First-principles data

With DFT (r2SCAN), we obtain for CsKCd2SPo2 [Cm, no. 8] (+1.2% (001) biaxial strain) a volume of 38.0 Å³ per atom.

Calculations on K2NaInI4 [P2/m] (+1.5% uniaxial strain along [010]) with DFT (r2SCAN) yield a volume of 41.9 Å³ per atom.

With optB88-vdW, we obtain for K2InF5 [P4/mmm] a volume of 19.7 Å³ per atom.

With hybrid DFT (HSE06), we obtain for HgCdSSe [P6_3mc, no. 186] a volume of 27.4 Å³ per atom.

With DFT (LDA), we obtain for wurtzite GaN [P63mc] a volume of 11.5 Å³ per atom. In the lab, GaN (P63mc) shows a volume of 11.52 Å³/atom (diffraction).

With DFT (PBEsol), we obtain for CsRbTeF6 [P3, no. 143] (-0.5% (0001) biaxial strain) a volume of 18.7 Å³ per atom.

Calculations on SrSnO3 [R-3c] with vdW-DF3-opt1 yield a volume of 13.4 Å³ per atom. In experiments on SrSnO3 (Pnma), the volume is 13.13 Å³/atom (diffraction).

With DFT (PBEsol), we obtain for the hafnium molybdenum nitride HfMoN2 [Pnnm, no. 58] a volume of 10.7 Å³ per atom.

With HSE06+D3(BJ), we obtain for the copper aluminum sulfide CuAlS2 [Pm, no. 6] (at 0.5 GPa) a volume of 17.0 Å³ per atom. When CuAlS2 (I-42d) at ambient pressure is measured, the volume is 18.57 Å³/atom (diffraction).

Calculations on the palladium silicide PdSi2 [Fm-3m, no. 225] with DFT (LDA) yield a volume of 15.6 Å³ per atom.

Calculations on La2Rh2Ag intermetallic [P2/m, no. 10] with PET-MAD-S 1.6 (machine-learned potential) yield a volume of 23.3 Å³ per atom.

With DFT (LDA), we obtain for the lead tin zinc telluride PbSnZn2Te4 [C2/m, no. 12] a volume of 26.4 Å³ per atom.